{"formula": "monoclinic InGa₂Al₃P₆ (indium gallium aluminum phosphide)", "sg": "Cm", "xc": "DFT (PBEsol)", "calculated density [g/cm3]": 3.417, "mean nearest-neighbour (NN) spacing [angstrom]": 2.370, "unit-cell parameter a [angstrom]": 14.52, "b lattice parameter [angstrom]": 3.900, "unit cell dimension c [angstrom]": 9.292, "angle β between the conventional lattice vectors a and c [°]": 105.8}
{"formula": "TlInS₂-II(112̄0) surface", "sg": "R3̄m", "case": "film 5.8 angstroms in thickness", "observed": "bulk TlInS2 (monoclinic layered, C2/c): smallest direct gap = 2.28 eV (300 K, optical measurements)", "xc": "HSE06 hybrid DFT", "calculated lowest direct bandgap [eV]": 1.665}
{"formula": "hexagonal ordered Ta₀.₅Nb₀.₅N", "sg": "P6̄m2", "xc": "DFT (PBE)", "lowest zone-center optical phonon frequency (negative if imaginary) [1/cm]": 141.3}
{"formula": "monoclinic Cd₁₂Se₉Te₂S", "sg": "Cm", "xc": "DFT (PBE)", "effective mass of electrons [m0]": 0.06}
{"formula": "trigonal Hf₂ZrS₆ (hafnium zirconium sulfide)", "sg": "P3̄m1", "case": "S-site Cl (site 1 of 3), substitution level 1/24", "xc": "r²SCAN+D3(BJ)-ATM", "energy of substitution [eV]": -0.20}
{"formula": "rhombohedral Ca₂N (calcium nitride)", "sg": "R3̄m", "case": "(112̄0) facet, film 5.3 angstroms in thickness", "xc": "r2SCAN meta-GGA", "surface energy [J/m²]": 0.99}
{"formula": "rhombohedral TiTaC (titanium tantalum carbide)", "sg": "R3m", "case": "(112̄0) facet, film 6.2 angstroms in thickness", "xc": "DFT (PBEsol)", "density of states within about 0.2 eV of the Fermi energy [states/eV per atom]": 0.932}
{"formula": "α-cristobalite SiO2", "sg": "P41212", "case": "neutral O vacancy, 24-atom cell, Si-rich", "xc": "RPBE", "remark": "doubtful: it includes the strain energy of another functional's geometry", "ΔE_f [eV]": 0.80}
{"formula": "NbB₂ (niobium boride)", "case": "(112̄0)-oriented slab, ~9 Å thick", "xc": "DFT (PBEsol)", "calculated band gap [eV]": 0.00}
{"formula": "AlSb (aluminum antimonide)", "case": "(112̄0)-oriented slab, approx. thickness 11 Å, P instead of the outermost Sb", "xc": "HSE06 hybrid DFT", "calculated band gap [eV]": 1.94}
{"formula": "antifluorite Li₂S", "observed": "volume = 15.62 Å³/atom (diffraction)", "xc": "MACE-MPA-0 (machine-learned potential)", "mean atomic volume [Å³ per atom]": 15.7}
{"formula": "intermetallic MgAu", "case": "(110)-oriented slab, ~9 Å thick", "xc": "DFT (PBEsol)", "unit-cell parameter a [angstrom]": 3.261, "b lattice parameter [angstrom]": 4.611, "mean nearest-neighbour (NN) spacing [angstrom]": 2.794, "z_max − z_min of the atomic positions [angstrom]": 7.102}
{"formula": "hexagonal TaWS₄ (tantalum tungsten sulfide)", "sg": "P6̄m2", "case": "S-site As (next to 3 Ta), substitution level 1/16", "xc": "PBE+D3(BJ)", "density of states within about 0.4 eV of the Fermi energy [states/eV per atom]": 0.364}
{"formula": "monoclinic ordered Al₁.₇₅In₀.₂₅NP", "sg": "Cm", "xc": "DFT (PBE)", "heat of formation [eV atom⁻¹]": -0.69}
{"formula": "rhombohedral ordered SnSi₁.₅Ge₀.₅C₂(112̄0) surface", "sg": "R3m", "case": "film 3.4 angstroms in thickness", "xc": "DFT (PBEsol)", "mean nearest-neighbour (NN) spacing [angstrom]": 1.926, "slab thickness between the outermost nuclei [angstrom]": 3.064, "closest atom–atom distance [angstrom]": 1.756}
{"formula": "hexagonal Pd₂Ge(101̄0) surface", "sg": "P6̄2m", "case": "film 17.3 angstroms in thickness", "xc": "DFT (PBEsol)", "work function φ [eV]": 4.78}
{"formula": "orthorhombic ordered GeSe₀.₅Te₀.₅", "sg": "Pmc2₁", "case": "ultrathin sheet, thickness 1 layer", "xc": "optB88-vdW", "remark": "doubtful", "VBM depth below vacuum [eV]": 4.52}
{"formula": "ZrSi2-type HfSi₂", "case": "neutral Si vacancy (next to 4 Hf and 4 Si), in the hafnium-rich limit, using a cell of 30 atoms", "xc": "PET-OMat-S (machine-learned potential)", "ΔE_f [eV]": 0.71}
{"formula": "Hg₆Si₂O₇", "case": "Hg-site Zn (site 2 of 2) in a sheet, 16.7% Zn doping", "xc": "DFT (PBE)", "VBM depth below vacuum [eV]": 5.58}
{"formula": "Pt3Al", "sg": "Pm-3m", "xc": "SevenNet-0 (machine-learned potential)", "mean atomic volume [Å³ per atom]": 15.1}
{"formula": "tetragonal intermetallic CrCo(110) surface", "sg": "P4/mmm", "case": "film 3.5 angstroms in thickness", "xc": "DFT (PBE)", "remark": "doubtful", "work function φ [eV]": 4.58}
{"formula": "ZnSnSb2", "sg": "P-4m2", "case": "(001) surface, 14.1 Å film", "observed": "bulk ZnSnSb2 (phase not stated): band gap = 0.4 eV (298 K)", "xc": "PBE+D3(BJ)", "calculated band gap [eV]": 0.00}
{"formula": "monoclinic ordered BiSbSe₀.₅Te₂.₅", "sg": "Cm", "xc": "r2SCAN meta-GGA", "calculated band gap [eV]": 0.27}
{"formula": "orthorhombic ordered Ta₀.₅Nb₀.₅As₀.₅P₀.₅(010) surface", "sg": "Imm2", "case": "film 8.5 angstroms in thickness", "xc": "DFT (PBEsol)", "work function φ [eV]": 4.68}
{"formula": "Cs2Rb", "sg": "Fmmm", "case": "(010) surface, 15.1 Å film", "xc": "DFT (PBE)", "remark": "doubtful", "density of states within about 0.2 eV of the Fermi energy [states/eV per atom]": 1.059}
{"formula": "tetragonal Ta₂Se (tantalum selenide)", "sg": "P4/nmm", "case": "(100) facet, film 6.7 angstroms in thickness", "xc": "rev-vdW-DF2", "remark": "doubtful: it includes the strain energy of another functional's geometry", "surface energy [J/m²]": 2.03}
{"formula": "monoclinic Ir₄ZnAlB₄ (iridium zinc aluminum boride)", "sg": "C2/m", "case": "neutral Ir vacancy (site 1 of 2), 30-atom cell, μ_i = μ_i(pure element)", "xc": "DFT (PBEsol)", "ΔE_f [eV]": 2.95}
{"formula": "wurtzite AlN", "sg": "P63mc", "case": "(10-10) surface, 8.1 Å film", "observed": "AlN (wurtzite, P63mc): electron affinity = 1.9 eV (298 K)", "xc": "PBEsol+D3(BJ)", "electron affinity χ [eV]": 3.10}
{"formula": "TiSiC2", "sg": "P3m1", "case": "neutral C vacancy (site 2 of 6), 36-atom cell, from the pure elements", "xc": "MACE-MPA-0 (machine-learned potential)", "ΔE_f [eV]": 0.80}
{"formula": "face-centered cubic Pd(110) surface", "case": "film 11.0 angstroms in thickness", "xc": "optB88-vdW", "density of states within about 0.2 eV of the Fermi energy [states/eV per atom]": 2.154}
{"formula": "monoclinic CsGeBr₂Cl(010) surface", "sg": "Cm", "case": "film 8.0 angstroms in thickness", "xc": "BLYP", "calculated lowest direct bandgap [eV]": 3.162}
{"formula": "tetragonal NaInTe₂ (sodium indium telluride)", "sg": "I4/mcm", "case": "(101) facet, film 10.8 angstroms in thickness", "xc": "DFT (PBEsol)", "calculated band gap [eV]": 0.89}